First-principles data

PBEsol predicts that Na2InRhCl6 (R3) has a cell volume per atom of 25.2 Å³ per atom.
PBEsol gives HfNbP2 (R3m) a directionally averaged resistivity–mean free path product of 12.60 10⁻¹⁶ Ω m², a resistivity–mean free path product in the basal plane of 13.88 10⁻¹⁶ Ω m², a ρλ product along [001] of 10.63 10⁻¹⁶ Ω m², a ν_VRH of 0.290, a v_L (polycrystal) of 5.809 km/s and a transverse acoustic velocity v_T in polycrystalline form of 3.158 km/s.
HSE06 gives Ni3Ag (Pm-3m) a net magnetization of 0.53 μ_B/atom.
HISS gives ordered SrPdMnSi1.5Ge0.5 (C2) a net magnetization of 0.86 μ_B/atom.
HSE06 predicts that MoAu6Zn (P4/mmm) has an E_form of 0.12 eV atom⁻¹.
r2SCAN gives Sn6S5Se (C2/m) (on the lattice of Pb6S5Se) an average distance from each atom to its closest neighbor of 2.783 Å and an average Sn-site bond length (6 nearest neighbors) of 3.010 Å.
PET-OMAD-S (machine-learned potential) gives Ga5Al2P3Sb4 (R3m) an E_form of -0.20 eV atom⁻¹.
SCAN+rVV10 predicts that ordered Al1.5Ga0.5CO (Fmm2) (+0.8% uniaxial strain along [010]) has a calculated minimum direct energy gap of 1.655 eV.
HSE06 predicts that SrTaO2 (C2/m) has a cell volume per atom of 13.0 Å³ per atom.
r2SCAN gives Nb2W3 (R-3m) a lowest Γ-point phonon frequency excluding acoustic modes (imaginary reported as negative) of 160.2 cm⁻¹.
TASK gives TiVRu2Si4 (P4/mmm) (on the lattice of TiVNi2Si4) a calculated E_gap of 0.00 eV.
PET-OMat-S (machine-learned potential) predicts that Ru2TiCN2 (I4/mmm) has a cell volume per atom of 9.9 Å³ per atom.
HSE06 gives Rb2CaCl2Br2 (I4/mmm) (remark: without LO-TO splitting) a highest-frequency Γ mode without LO–TO splitting of 281 cm⁻¹.
r2SCAN gives Zr2VCr (R-3m) (remark: doubtful) a K_0 of 92 GPa.
HSE06 gives B8 barium oxide (-3% biaxial strain in the (11-20) plane) a cell volume per atom of 19.8 Å³ per atom.
SevenNet-0 (machine-learned potential) gives MnRh2 (C2/m) (remark: not the ground state) a cell volume per atom of 13.8 Å³ per atom.
r2SCAN+D3(BJ) predicts that LaBrI2 (Cmcm) (+3% biaxial strain in the (010) plane) has a strain energy per atom of 13.20 meV per atom and an average in-plane stress (tensile positive) of 1.796 GPa.
PBEsol gives ZrTi5N6 (P4/mmm) a DOS near E_F (about ±0.4 eV) of 0.401 states/eV per atom.
HSE06+BSE gives RaSrBr4 (R-3m) (+3% biaxial strain in the (0001) plane, other dimensions held) a BSE refractive index at 589 nm of 1.938.
rVV10 predicts that ZrAs2O6F2 (P-3m1) (at 6 GPa) has a calculated E_gap of 3.24 eV.
r2SCAN predicts that CsK4CuO2Se (P4/mmm) (+1.5% uniaxial strain along [001]) has a calculated minimum direct energy gap of 1.440 eV.
When SiC (R3m) is measured, the volume is 10.35 Å³/atom (diffraction). SCAN0 gives SiC (silicon carbide) (Imm2) a cell volume per atom of 11.1 Å³ per atom.
r2SCAN gives ScRuGa (Cmcm) an E_form of -0.61 eV atom⁻¹.
r2SCAN predicts that CsNaWCl6 (P312) has a ρ_calc of 3.005 g/cc, an average distance from each atom to its closest neighbor of 2.544 Å, a lattice constant a of 6.803 Å, a c-axis lattice parameter of 7.616 Å and an average W-site bond length (6 nearest neighbors) of 2.377 Å.